formula, space group, case, theory, volume per atom [Å³ per atom], measured
Al3O6Sc, "R3, no. 146", -, LDA, 9.0, -
Nd2BiO2, I4/mmm, +1% biaxial strain in the (001) plane, SevenNet-l3i5 (machine-learned potential), 23.1, -
chalcopyrite MgSiAs2, I-42d, -, PBEsol, 23.4, -
MgO2Pb, "P4/nmm, no. 129", uniaxially strained by -1.6% along [001], PET-OMAD-S (machine-learned potential), 17.5, -
Ag10Cu2SbSn3, "Pm, no. 6", uniaxially strained by -1.6% along [010], PBE, 18.6, -
InAl3, Cmmm, -, PBE, 19.3, -
Ga2IrRu, "P4/mmm, no. 123", -, LDA, 13.3, -
ordered Mg0.2Zn0.8Se0.2Te0.8, "Imm2, no. 44", -, PET-MAD-S 1.6+D3(BJ) (machine-learned potential), 27.7, -
δ-lithium aluminate, -, -, CHGNet 0.3.0 (machine-learned potential), 8.2, LiAlO2 (P41212): volume 10.52 Å³/atom (diffraction)
Ba2SnTiO6, P4/mmm, +1.5% biaxial strain in the (110) plane, SevenNet-0 (machine-learned potential), 14.2, -
Br2ClTl3, "P-6m2, no. 187", -2.4% (0001) biaxial strain, PET-MAD-S 1.6 (machine-learned potential), 34.9, -
ordered AlAs0.25Sb0.75, "P3m1, no. 156", -, PET-MAD-S 1.6 (machine-learned potential), 27.9, -